Simulation summary

We ran r2SCAN+rVV10 on rhombohedral Te2As2S (R-3m) and found that its mean electron effective mass is 0.11 m_e.
We ran r²SCAN on a substitutional bismuth impurity at the antimony site in tetragonal Y4SiSb2 (I-42d) (1/8 substitution) and found that its lattice constant a is 8.988 Å, its lattice constant c is 9.296 Å, its mean distance from the doped site to its 8 nearest neighbours is 3.218 Å and its change in volume per atom is 0.521 %.
We ran PET-OMAD-S (machine-learned potential) on hexagonal Ca5ZnPb3 (P63/mcm) and found that its lowest optical phonon at the zone centre (negative if imaginary) is -27.69 cm⁻¹.
We ran LDA on tetragonal Rb2ZrBr5Cl (I4mm) (remark: doubtful: it includes the strain energy of another functional's geometry) and found that its energy of mixing from Rb2ZrBr6 and Rb2ZrCl6 in the Fm-3m structure is 2.312 meV/atom.
When BaInGaO4 (Imma) is calculated with GGA-PBEsol, the bulk modulus is 123 GPa.
We ran GGA-PBEsol on Eu2CN2Cl2 (C2/m) and found that its formation energy is -1.58 eV/atom.
When neutral nickel on the sulfur site (next to 3 Co and 1 Ni) in tetragonal Co5NiS8 (I-4m2) (28-atom supercell, referenced to the pure elements) is calculated with GAM, the formation energy is 2.42 eV.
When a substitutional platinum dopant in hexagonal-diamond Ge (P63/mmc) (1/36 substitution) is calculated with LDA (remark: doubtful: it includes the strain energy of another functional's geometry), the substitution energy is 0.29 eV.
When a neutral missing barium atom (11-fold site) in monoclinic Ba2TiSe4 (P21/m) (28-atom supercell, referenced to the pure elements) is calculated with r2SCAN+D3(BJ)-ATM (remark: doubtful: it includes the strain energy of another functional's geometry), the formation energy is 7.61 eV.
We ran GGA-PBEsol on monoclinic Ca4Ir2Rh2AlGa (C2) and found that its bulk modulus is 93 GPa.
When BaCaCdPAs (Cmc21) is calculated with GGA-PBEsol, the volume is 26.7 Å³/atom.
When tetragonal CaPt2Ga2 (P4/nmm) is calculated with GGA-PBEsol, the lowest optical phonon at the zone centre (negative if imaginary) is 48.03 cm⁻¹.
We ran r2SCAN+rVV10 on a two-dimensional crystal of monoclinic GeBiGaTe4 (C2/m) (1-layer) and found that its mean distance to the nearest neighbour is 2.852 Å, its height between the outermost atoms is 10.93 Å, its lattice constant a is 4.141 Å and its lattice constant b is 7.333 Å.
When Cd substituting for Ag (9-fold site) in CaAg4Al6 (P-6m2) (1 in 12) is calculated with vdW-DF2, the substitution energy is 0.84 eV.
We ran r²SCAN on a neutral interstitial hydrogen atom in rhombohedral La6Rh2CoPt (R3) (simulation box of 30 atoms) and found that its density of states within about 0.4 eV of the Fermi level is 0.685 states/eV per atom.
We ran optB86b-vdW on cubic Mo6IrCu (Pm-3) and found that its density of states within about 0.4 eV of the Fermi level is 1.009 states/eV per atom.
We ran GGA-PBEsol on a neutral native magnesium interstitial in triclinic MgFe2P2O8 (P1) (simulation box of 26 atoms) and found that its net spin moment of the cell is 14 μB and its largest spin moment on one atom is 3.090 μB.
We ran r²SCAN on a substitutional lead impurity at the silicon site in CsCl-type RuSi (Pm-3m) (1/16 substitution) and found that its lattice constant a is 2.944 Å, its mean distance from the doped site to its 8 nearest neighbours is 2.660 Å and its change in volume per atom is 3.183 %.
When As substituting for Al (11-fold site) in delta-Pd2Al3 (P-3m1) (1 in 27) is calculated with HSE, the density of states within about 0.4 eV of the Fermi level is 0.206 states/eV per atom.
When a neutral F interstitial in K3Ta2NbO9 (Cmmm) (30-atom cell) is calculated with HLE16, the net spin moment of the cell is 1 μB and the largest spin moment on one atom is 0.747 μB.
When a neutral missing calcium atom in tetragonal Ca2PdNi3As4 (P-4m2) (30-atom supercell, referenced to the pure elements) is calculated with SevenNet-l3i5 (machine-learned potential), the formation energy is 2.97 eV.
When the (110) surface of MgRuNiAl (F-43m) (12.6 Å film) is calculated with HSE12 (remark: doubtful), the density of states within about 0.2 eV of the Fermi level is 0.307 states/eV per atom.
When monoclinic Bi2TeSe2 (Cm) is calculated with SevenNet-0+D3(BJ) (machine-learned potential), the volume is 30.2 Å³/atom. Measurements on Bi2TeSe2 (R-3m) find a volume of 29.43 Å³/atom (diffraction).
When a neutral Cu-on-In antisite in CuInAl4O8 (F-43m) (56-atom cell, from the pure elements) is calculated with MACE-MPA-0 (machine-learned potential), the formation energy is 1.15 eV.